Benchmark for orthorhombic perovskite LaMnO3

Formation energy. In the lab it is -1425 kJ/mol, or -2.954 eV/atom (formation enthalpy, 298.15 K, experimental standard enthalpy). Calculations give -3.01 eV/atom with r2SCAN+U, -3.015 eV/atom with PBE+U, -3.027 eV/atom with r2SCAN+U+rVV10, -2.611 eV/atom with PBE, -3.081 eV/atom with r2SCAN+rVV10, -2.808 eV/atom with HSE06 and -3.01 eV/atom with r2SCAN.

Density. Measurements give 6.89 g/cm³ (pseudocubic distorted perovskite, calculated from crystal structure). Calculations give 6.69 g/cm³ with r2SCAN+U+rVV10, 6.75 g/cm³ with r2SCAN+rVV10, 6.68 g/cm³ with r2SCAN, 6.55 g/cm³ with PBE, 6.27 g/cm³ with PBE+U, 6.62 g/cm³ with r2SCAN+U and 6.52 g/cm³ with HSE06.

Bulk modulus. Experiment gives 97 GPa (XRD equation of state), 108 GPa and 100 GPa (orthorhombic perovskite, 300 K, synchrotron powder XRD in diamond anvil cell). Calculations give 172 GPa with r2SCAN.